Calculated properties

NaCrSe2 (R-3m), +2% biaxial strain in the (0001) plane / DFT (r2SCAN) / cell volume per atom: 21.2 Å³/atom [experimental value: unstrained NaCrSe2 (R-3m): volume 20.34 Å³/atom (4 K, diffraction)]
WMo (Pmmm), -3% biaxial strain in the (100) plane / MACE-MPA-0 (machine-learned potential) / cell volume per atom: 15.3 Å³/atom